Computed values

formula, space group, case, measured, functional, remark, top zone-centre optical mode [cm^-1]
VW2Ta3, P4/mmm, -, -, PBEsol, without LO-TO splitting, 240
Rb2NaMgF6, Fm-3m, -, -, r²SCAN, without LO-TO splitting, 447
W2Mo2Se7S, Cm, "-1.5% uniaxial strain along [001], other dimensions held", -, r2SCAN+D3(BJ), without LO-TO splitting, 416
NbTaSi2C4, P3m1, -3% biaxial strain in the (10-10) plane, -, r²SCAN, without LO-TO splitting, 797
zincblende gallium nitride, -, at 4 GPa, GaN (F-43m) at ambient pressure: highest zone-centre phonon = 552 cm⁻¹, PET-OMat-S (machine-learned potential), without LO-TO splitting, 531
SnCu4SiS6, Cm, -, -, PBEsol, without LO-TO splitting, 512
BiAgSe, Pnma, -, -, PET-MAD-S 1.6 (machine-learned potential), without LO-TO splitting, 191
PdIn, Pm-3m, +2% biaxial strain in the (111) plane, -, PET-MAD-S 1.6 (machine-learned potential), without LO-TO splitting, 145